Formula, Space group, System, Functional, Remark, Computed energy band gap [eV], measured
V2ZnBa2O8, P2_1/c, r2SCAN-optimized structure, LC-ωPBE, -, 10.7, -
bismuth telluride chloride, P6_3mc, -, "HSE06, corrected for spin-orbit coupling", -, 1.0, "band gap = 0.7 eV (polar hexagonal layered, optical spectroscopy)"
V4Ag11KO16, Pbca, r2SCAN-optimized structure, G₀W₀@HSE06, -, 2.5, -
chalcopyrite CdSiAs2, I-42d, on the r2SCAN structure, G₀W₀@PBE, -, 1.2, "band gap = 1.55 eV (chalcopyrite, 298 K, direct)"
zinc-blende CdTe, F-43m, on the r2SCAN+rVV10 structure, HSE06 with spin-orbit coupling, -, 1.3, band gap = 1.44 eV
MgAl2O4 spinel, Fd-3m, on the r2SCAN structure, G₀W₀@r²SCAN, -, 8.8, -
orthorhombic perovskite lanthanum gallate, -, r2SCAN-optimized structure, HSE06 with spin-orbit coupling, -, 5.4, band gap = 4.4 eV
KSbSe2, P-1, on the r2SCAN+rVV10 structure, G₀W₀@r²SCAN, -, 2.5, -
KH3Se2O6, Pbcn, on the r2SCAN+rVV10 structure, HSE06 with spin-orbit coupling, -, 6.1, "optical gap = 4.88 eV (single crystal, 293 K, optical absorption edge)"
Cu2PbO2, C2/c, -, rev-vdW-DF2, -, 0.6, "band gap = 1.7 eV (powder, optical measurement)"
Bi2WO6, Pca21, -, HSE06, -, 3.5, -
2H-molybdenum diselenide, -, -, HSE06, -, 1.9, band gap = 1.1 eV (layer-type)
SnGa4Se7, Pc, using the r2SCAN-rVV10 relaxed structure, CAM-B3LYP, -, 5.2, band gap = 2.55 eV
Sn2K2S5, C2/c, using the r2SCAN-rVV10 relaxed structure, G₀W₀@HSE06, -, 3.0, band gap = 2.36 eV (monoclinic)
paraelectric SbSI, Pnma, -, PBE+D3, -, 1.5, "band gap = 1.9 eV (powder, room-temperature diffuse reflectance)"
Tl3VS4, I-43m, on the r2SCAN+rVV10 structure, GLLB-SC, -, 2.9, band gap = 1.8 eV
In2Li2GeS6, Cc, -, r2SCAN, -, 2.5, band gap = 3.45 eV (powder)
sillenite-type Bi12GeO20, -, r2SCAN-optimized structure, B3LYP, -, 4.1, band gap = 3.2 eV (single crystal)
alpha-germanium monoselenide, Pnma, using the r2SCAN-rVV10 relaxed structure, DD-RSH-CAM with spin-orbit coupling, -, 1.3, band gap = 1.08 eV (indirect)
TlCuSe2, I-42d, -, vdW-DF-cx, -, 0.0, -
barium pentatitanate, P2_1/c, -, HSE06, -, 4.4, -
francisite (BiCu3O8Se2Cl), -, -, "r²SCAN+rVV10, corrected for spin-orbit coupling", -, 1.0, -
Pb2V3O18Se5, Pnma, r2SCAN+U relaxed structure, r²SCANh, -, 3.2, Pb2V3O18Se5 (orthorhombic): band gap = 3.14 eV
blythite (Mn5Si3O12), -, -, HSE06, -, 2.8, -
marokite (Mn2CaO4), -, -, r²SCAN+D3, -, 1.9, -
orthorhombic zinc silicon nitride, Pna2_1, -, HSE06, -, 4.8, -
In2Na2GeS6, Cc, using the r2SCAN-rVV10 relaxed structure, LC-ωPBE, -, 8.4, "band gap = 3.17 eV (powder, 298 K, UV-vis diffuse reflectance)"
Ba2B6O13H4, P2_1, -, revPBE+D3, -, 5.7, -
LiOH, P4/nmm, -, RPBE, it relaxed far from the starting structure, 3.8, -
rubidium tetrachloroaurate, C2/c, using the r2SCAN-rVV10 relaxed structure, HSE06, -, 3.2, "optical gap = 2.37 eV (layered ABX4 type, monoclinic, powder absorption spectroscopy)"
silver(I) tungstate, Pnn2, r2SCAN-optimized structure, r²SCAN with spin-orbit coupling, -, 1.8, "optical gap = 3.22 eV (at an unstated temperature, on a commercial sample)"
Rb5Li6B11O22, C2, on the r2SCAN structure, G₀W₀@HSE06, -, 8.2, -